DFT results

## cubic MgCuAl4O8 in F-43m, -2% strain applied along the [001] axis
DFT (PBEsol) results
net magnetic moment: 0.07 μB/atom

## trigonal In2SeS in P3m1
GW (G₀W₀@PBEsol) results
calculated band gap: 1.02 eV

## rock-salt GeC in Fm-3m
GFN1-xTB (tight binding) results
volume: 10.6 Å³/atom

## monoclinic La2YLuO6 in Pm, ε = -3% along [001], all other strain components zero
MACE-MPA-0+D3(BJ) (machine-learned potential) results
energy relative to the unstrained cell: 9.947 meV/atom
uniaxial stress, positive in tension: -7.407 GPa

## trigonal CsRbZrF6 in P-3m1, ordered P-3m1 structure with 0% unlike-atom pairs
AM05 results
remark: doubtful: it includes the strain energy of another functional's geometry
energy relative to the P3m1 order: -1.713 meV/atom

## CdZnSSe in P3m1, at 4 GPa
DFT-LDA results
remark: without LO-TO splitting
highest zone-center phonon frequency: 367 cm-1

## cadmoselite (cadmium selenide)
DFT (PBE) results
elastic Debye temperature: 180.4 K
measured: Debye temperature = 182 K

## rhombohedral Fe2O3 (ferric oxide) in R-3c, (0001) in-plane biaxial strain of +2%
DFT (PBEsol) results
strain normal to the (0001) plane: -2.354 %

## trigonal MoSTe in P3m1, +1% biaxial strain parallel to (0001), zero out-of-plane strain
PBE+D3(BJ) results
density of states within about 0.4 eV of the Fermi level: 0.110 states/eV per atom
energy relative to the unstrained cell: 2.443 meV/atom
mean in-plane stress, positive in tension: 2.080 GPa

## tetragonal SrLaGaO4 (strontium lanthanum gallate) in I4mm
WC results
mean electron effective mass: 0.70 m_e

## tetragonal WO3 (tungsten trioxide) in P-421m, +1.5% strain applied along the [110] axis
r2SCAN meta-GGA results
remark: without LO-TO splitting
highest zone-center phonon frequency: 1051 cm-1

## trigonal WMoN2 in P-3m1, +1% strain applied along the [0001] axis
DFT (PBE) results
density of states within about 0.2 eV of the Fermi level: 0.448 states/eV per atom
mean Fermi velocity: 7.261 10⁵ m/s

## monoclinic HgZnGa4S8 in C2, at p = 6 GPa
DFT (PBEsol) results
calculated smallest direct gap: 1.773 eV

## elpasolite cesium sodium yttrium chloride
DFT (PBEsol) results
mean electron effective mass: 1.35 m_e

## tetragonal pentatantalum trisilicide, (001) in-plane biaxial strain of +1.6%
PET-OMAD-S (machine-learned potential) results
energy relative to the unstrained cell: 9.652 meV/atom
mean in-plane stress, positive in tension: 5.993 GPa

## Tl3SbBr6 in Fm-3m, at 6 GPa
DFT (PBE) results
volume: 33.1 Å³/atom

## hexagonal MoReSe4 in P-6m2
rev-vdW-DF2 results
density of states within about 0.2 eV of the Fermi level: 0.613 states/eV per atom

## orthorhombic Al3B3N5P in Amm2
DFT (PBEsol) results
remark: doubtful: it includes the strain energy of another functional's geometry
formation energy: -0.47 eV/atom

## tetragonal PbHfO2S in P4/mmm
DFT (PBE) results
mean electron effective mass: 0.18 m_e

## Mg2CdZnO4 in P4mm
RPBE results
volume: 11.4 Å³/atom

## orthorhombic NbMo3O8 in Cmmm
DFT (PBEsol) results
density of states within about 0.4 eV of the Fermi level: 0.340 states/eV per atom

## orthorhombic AuIn in Cmmm
DFT (PBE) results
lattice constant a: 4.763 Å
lattice constant b: 5.743 Å
lattice constant c: 3.176 Å
density: 11.92 g/cm³
mean distance to the nearest neighbour: 2.862 Å
shortest distance from Au to its first shell of neighbours: 2.862 Å

## trigonal Sn7Si in P3m1, (10-10) in-plane biaxial strain of +1.5%
r²SCAN+D3(BJ)-ATM results
calculated band gap: 0.00 eV

## YAl2N3 in Cmc21, +2% uniaxial strain along [010]
DFT (PBE) results
mean electron effective mass: 0.60 m_e

## rhombohedral Sn4S5Se3 in R3m, (0001) in-plane biaxial strain of +1.6%
MACE-MPA-0 (machine-learned potential) results
volume: 26.1 Å³/atom

## hexagonal Li6PAs in P-6m2, (10-10) in-plane biaxial strain of +4.5%
PET-MAD-S 1.6 (machine-learned potential) results
energy relative to the unstrained cell: 17.35 meV/atom
mean in-plane stress, positive in tension: 3.643 GPa

## cubic LiTaO3 (lithium tantalate) in Pm-3m
DFT (PBEsol) results
calculated smallest direct gap: 3.053 eV
measured: LiTaO3 (R3c): smallest direct gap = 4.9 eV (298 K)

## orthorhombic GaVO4 (gallium vanadate) in Cmmm, fixed AlVO4 cell
AM05 results
calculated smallest direct gap: 0.334 eV

## triclinic Re2O4Cl5 in P1, (001) in-plane biaxial strain of +0.75%
r²SCAN+rVV10 results
longest distance from Cl to its first shell of neighbours: 2.303 Å
strain normal to the (001) plane: -0.525 %

## CaLi2Si2 in I4/mmm, at 6 GPa
PW91 results
density of states within about 0.2 eV of the Fermi level: 0.280 states/eV per atom

## Ga2TeSe, isolated sheet, uniaxial Δa/a_0 = +1%, with a the shortest lattice vector
r2SCAN meta-GGA results
remark: doubtful
ionization energy: 5.88 eV

## wurtzite SiGe in P63mc
DFT-LDA results
shear modulus (Hill average): 62.11 GPa
Young's modulus (Hill average): 150.2 GPa